First-principles data

In6P2As3Sb [Pmm2] by PBEsol+D3(BJ) -> calculated band gap 0.00 eV
ordered In0.125Ga0.25Al0.625P [Pm], Zn(Al) center (site 3 of 5), on 1 of 10 sublattice sites by r²SCAN -> calculated widest gap near the Fermi level 1.712 eV, calculated gap between filled and empty levels 0.000 eV
Ga2CuRh4Y [P4/mmm] by HSE -> density of states within about 0.4 eV of the Fermi level 0.319 states/eV per atom
LiRbGeF6 [P312], (11-20) surface plane, 10.4 Å thin film by DFT-LDA -> ionization energy 6.93 eV
Pd3Rb2S4 [Fddd], (010) surface plane, 8.0 Å thin film by HSE -> calculated band gap 0.00 eV
HgCd2O3 [Cm], Vac(Cd)^{×} center, 30-atom supercell by PBEsol0 (remark: doubtful) -> calculated widest gap near the Fermi level 1.229 eV
GeO2 [C2/c] by r²SCAN -> volume 13.2 Å³ per atom; vs observed: GeO2 (P42/mnm): volume 9.20 Å³/atom (diffraction)
InAu2Ca [P63/mmc], Sn(In) center, on 1 of 8 sublattice sites by HSE (remark: doubtful) -> substitution energy 0.15 eV
Zn2HgS2Se [P3m1], (11-20) surface plane, 4.0 Å thin film by HSE -> electron affinity 3.50 eV
ordered ZnSiP0.5Sb1.5 [C2] by GGA-PBEsol (remark: doubtful) -> electron effective mass 0.18 electron masses
CsVS2 [C2/c], (100) surface, 10.2 Å film by DFT-LDA (remark: doubtful) -> spin polarisation near the Fermi level -40.35 %
trirutile Bi2MgO6, (001) surface plane, 4.9 Å thin film by MVS -> electron affinity 5.68 eV
HfP2O6Cl2 [P-3m1] by SevenNet-0+D3(BJ) (machine-learned potential) -> shear modulus (Hill average) 29.77 GPa, Young's modulus (Hill average) 70.62 GPa, elastic constant C11 144.9 GPa, elastic constant C12 54.71 GPa, elastic constant C13 12.78 GPa, elastic constant C33 23.48 GPa
In7PAsSb5 [P1], neutral As-on-Sb antisite (site 3 of 5), 28-atom cell, from the pure elements by r²SCAN+D3(BJ) (remark: doubtful: it includes the strain energy of another functional's geometry) -> formation energy -0.18 eV
Fe4HfGe2 [P42/mnm], (100) surface plane, 3.5 Å thin film by r²SCAN+rVV10 -> calculated band gap 0.00 eV
Al3Zr12Mg [P4/mmm], Sn(Al) center (site 1 of 2), on 1 of 6 sublattice sites by r²SCAN -> substitution energy -0.30 eV
ordered Ga0.2Al0.8N [Cm], Vac(Al)^{×} center (site 3 of 4), 50-atom supercell, elemental reference states by HSE (remark: doubtful: it includes the strain energy of another functional's geometry) -> formation energy 9.70 eV
GaPt2Zr2 [C2/c], (100) surface plane, 17.7 Å thin film by HSE (remark: doubtful: it includes the strain energy of another functional's geometry) -> surface energy 2.00 J/m²
NiZrHf2 [P4/mmm], Y(Hf) center, on 1 of 16 sublattice sites by HISS -> density of states within about 0.4 eV of the Fermi level 0.779 states/eV per atom
ordered Sn0.5GeSi1.5N4 [Imm2], C(N) center (next to 2 Ge and 2 Si), on 1 of 16 sublattice sites by r²SCAN -> substitution energy 3.40 eV
PtHf2Se4Te2 [Cm] by PET-OMat-S+D3(BJ) (machine-learned potential) -> formation energy -0.83 eV per atom
BiY6P2Te3 [P-1] by DFT-LDA -> density of states within about 0.4 eV of the Fermi level 0.324 states/eV per atom
Cd2MgSe3 [Cm], Vac(Se)^{×} center (site 6 of 6), 24-atom supercell by HSE -> calculated widest gap near the Fermi level 1.834 eV, calculated gap between filled and empty levels 1.834 eV
ScY2As2 [P4/mbm], Vac(Sc)^{×} center, 30-atom supercell, elemental reference states by MACE-MPA-0 (machine-learned potential) -> formation energy 1.62 eV
GaRhSb [F-43m], (110) surface plane, 8.6 Å thin film by EV93 -> density of states within about 0.2 eV of the Fermi level 0.498 states/eV per atom
Mg5Zn3 [P63/mcm], Al substituting for Zn, 1 in 12 by r²SCAN -> substitution energy 0.38 eV
Cd5Zn3SSe7 [R3m], neutral Se vacancy (site 2 of 7), 48-atom cell, from the pure elements by HSE (remark: doubtful: it includes the strain energy of another functional's geometry) -> formation energy 2.77 eV
CoY2LaSr [P4/mmm], Y(Sr)^{×} center, 30-atom supercell, elemental reference states by r²SCAN -> formation energy 0.05 eV
Pt2YCa, (110) film, around 10 Å in thickness, indices relative to the ordered structure's axes, outermost Ca exchanged for Ba by HSE -> density of states within about 0.2 eV of the Fermi level 0.397 states/eV per atom
AlVNb6 [Pm-3], Mo(V) center, on 1 of 4 sublattice sites by r²SCAN -> density of states within about 0.4 eV of the Fermi level 0.950 states/eV per atom
ordered AlP0.25As0.75 [R3m], P(As)^{×} center (site 1 of 3), 32-atom supercell, elemental reference states by DFT-LDA (remark: doubtful: it includes the strain energy of another functional's geometry) -> formation energy -0.20 eV
ordered Sn0.1875Ge0.0625Si0.75 [Cm] by HSE (remark: doubtful: the average over energy may be far from the value at the Fermi level itself, and can even change the other way) -> density of states within about 0.4 eV of the Fermi level 0.065 states/eV per atom